Simulation summary

Within r²SCAN, TlLaHf2S6 (Pmc2_1) is found to have a density of 6.30 g/cm³, an energy above competing phases of 35 meV/atom and a cohesive energy of 5.42 eV/atom.

Al3PSe3 (Cc) was studied in r²SCAN, where its formation energy equals -0.92 eV per atom.

lithium cadmium vanadate (Cmcm) was studied in r²SCAN, where its formation energy equals -2.24 eV per atom.

Within HSE, antiperovskite Sr3PbO (Pm-3m) is found to have a computed least direct gap of 0.17 eV.

Within optB86b-vdW, iodine bromide (Cmcm) is found to have a volume of 36.3 Å³ per atom.

Within r²SCAN+D3, (PBr3)(P4O9) (R3m) is found to have a net magnetic moment of 0.00 μB per atom.

Yb4Bi3 (I-43d) was studied in GGA-PBE, where its net magnetic moment equals 0.00 μB per atom.

Experiment gives Mn2F5 (phase not stated) a density of 3.93 g/cm³ (powder, X-ray density from the cell, X-ray diffraction). Within r²SCAN+U, Mn2F5 (P2_1) is found to have a density of 3.92 g/cm³ and an energy above competing phases of -1 meV/atom.

Within r²SCAN with spin-orbit coupling, Cs2SrMgBi2 (Pmc21) is found to have a spin splitting at the valence edge in r2SCAN of 9 meV, a Rashba coefficient of the valence edge in r2SCAN of 0.50 eV Å, a share of the valence edge's spins on one axis in r2SCAN of 100 %, an overall share of the valence edge's spins on one axis in r2SCAN of 99 % and a spin splitting at the conduction edge in r2SCAN of 15 meV.

Within r²SCAN, Ca2Pt9B5 (P3m1) is found to have a net magnetic moment of 0.00 μB per atom.

Within HSE, TlMgPS4 (C2/m) is found to have a computed least direct gap of 2.37 eV.

Within r²SCAN, Na2Ru3Rh3B4 (P6/mmm) is found to have a largest atomic moment of 0.83 μB, a magnetisation of 0.23 T, a size of the spin polarisation at Fermi level of 38 % and a lead of parallel spins over the best other order of 18 meV per magnetic atom.

Experimentally, Mn5C2 (C2/c) has a volume of 9.66 Å³/atom (298 K, diffraction). Within r²SCAN, Mn5C2 (C2/c) is found to have a volume of 10.3 Å³ per atom.

Within r²SCAN+rVV10, Cs2NiPt2Se4 (Fmmm) is found to have a volume of 27.9 Å³ per atom.

Within r²SCAN, Zr5MnGe3 (P-62m) is found to have a volume of 19.0 Å³ per atom.

Tl2Ho4O9 (C2/m) was studied in r²SCAN (remark: 4f moments left out), where its net magnetic moment equals 0.00 μB per atom.

Within r²SCAN+rVV10 with independent particles and HSE06's gap, at 589 nm, cesium tetraiodocadmate (C222_1) (gap: HSE06, wavelength: 589, thickness: 500) is found to have a refractive index at 589 nm, if that lies below the direct gap of 1.91 and a birefringence at 589 nm, if that lies below the direct gap of 0.015.

Within r²SCAN, SrZnSb2 (Imm2) is found to have a density of 5.84 g/cm³, an energy above competing phases of -2 meV/atom, a cohesive energy of 2.77 eV/atom and a states at Fermi level of 0.051 per eV per atom.

RbLuHf2O6 (Pmc2_1) was studied in r²SCAN+rVV10, where its formation energy equals -3.52 eV per atom.

BaEuSiO4 (Cm) was studied in GGA-PBE, where its volume equals 16.0 Å³ per atom.

Within HSE, dreyerite (BVO) is found to have a computed band gap of 3.75 eV.

Sr2TaO3(BO3) (Cmcm) was studied in r²SCAN, where its volume equals 13.9 Å³ per atom.

Within r²SCAN, RbRhF3 (Pm-3m) is found to have a largest atomic moment of 0.81 μB, a magnetisation of 0.15 T and a size of the spin polarisation at Fermi level of 100 %.

AgPb2BS4 (I-42m) (gap: HSE06, wavelength: 589, thickness: 500) was studied in an independent-particle absorption spectrum (r²SCAN+rVV10, shifted to HSE06's gap), where its computed height of the onset of absorption above the band gap equals 0.17 eV, its spread of the onset of absorption between polarisations equals 0.23 eV, its absorption coefficient at 589 nm equals 11.84 per μm, its limiting solar efficiency of a film 500 nm thick equals 11.4 %, its refractive index at 589 nm equals 3.64 and its birefringence at 589 nm equals 0.173.